When cubic copper(I) nitride (uniaxial [111] strain of +3%, laterally clamped) is calculated with AM05 (remark: without LO-TO splitting), the highest Γ-point phonon frequency is 640 1/cm. Measurements on Cu3N (cubic anti-ReO3, Pm-3m) find a highest zone-centre phonon of 629.1 cm⁻¹ (film, FTIR reflectivity and transmissivity).

When Au4CaPd2 (I4/mmm, tetragonal) is calculated with PBEsol (remark: without LO-TO splitting), the highest Γ-point phonon frequency is 232 1/cm.

We ran PBEsol on chalcopyrite CdSnP2 (I-42d) (+4.5% shear strain between [001] and [100]) (remark: without LO-TO splitting) and found that its highest Γ-point phonon frequency is 340 1/cm.

We ran HSE06 on scandium dioxide (ScO2) (C2/m, monoclinic) (+3% uniaxial strain parallel to [100]) (remark: without LO-TO splitting) and found that its highest Γ-point phonon frequency is 1029 1/cm.

When Ca2BiSb2 (Immm) (+1.2% biaxial strain in the (100) plane) is calculated with PBEsol (remark: without LO-TO splitting), the highest Γ-point phonon frequency is 181 1/cm.

We ran PET-OMAD-S (machine-learned potential) on LaZnSi (P-6m2) (+3% biaxial strain in the (0001) plane) (remark: without LO-TO splitting) and found that its highest Γ-point phonon frequency is 282 1/cm.

When Heusler Co2GaTi (+4.5% biaxial strain parallel to (001)) is calculated with SevenNet-l3i5 (machine-learned potential) (remark: without LO-TO splitting), the highest Γ-point phonon frequency is 195 1/cm.

We ran r2SCAN on Zn7STe6 (R-3m) (remark: without LO-TO splitting) and found that its highest Γ-point phonon frequency is 195 1/cm.

We ran r2SCAN on Al3O8ScZn2 (R-3m, rhombohedral) (constrained to the Zn2ScGa3O8 lattice) (remark: without LO-TO splitting) and found that its highest Γ-point phonon frequency is 678 1/cm.

We ran r2SCAN on BeHgCdO3 (Imm2) (remark: without LO-TO splitting) and found that its highest Γ-point phonon frequency is 704 1/cm.

We ran rVV10 on TiSnTe4 (P3m1) (-0.75% biaxial strain in the (0001) plane) (remark: without LO-TO splitting) and found that its highest Γ-point phonon frequency is 221 1/cm.

We ran HISS on Ge2In (C2/m, monoclinic) (remark: doubtful; without LO-TO splitting) and found that its highest Γ-point phonon frequency is 127 1/cm.